{"formula": "CuMg3O4", "sg": "I41/acd", "xc": "r²SCAN+U+rVV10", "V/N [Å³ per atom]": 9.3}
{"formula": "chalcopyrite ZnGeAs2 (211)", "sg": "I-42d", "xc": "r²SCAN+rVV10", "γ_surf [J/m2]": 0.91}
{"formula": "CuWO4", "sg": "P21/c", "xc": "r²SCAN+U", "B_0 [GPa]": 24, "experiment": "CuWO4 (triclinic cuproscheelite, P-1): bulk modulus 139 GPa (high-pressure powder x-ray diffraction)"}
{"formula": "TiP2O7", "sg": "Pc", "case": "gap: HSE06, wavelength: 589, thickness: 500", "xc": "r²SCAN+rVV10 with independent particles and HSE06's gap", "spread in the absorption edge across light polarizations [eV]": 0.19, "α at λ = 589 nm [per μm]": 0.00, "maximum theoretical power conversion efficiency (PCE) of a solar absorber layer 500 nm thick [%]": 0.0, "electronic contribution to the relative permittivity at the independent-particle level": 2.85, "Abbe number V_d": 38.6}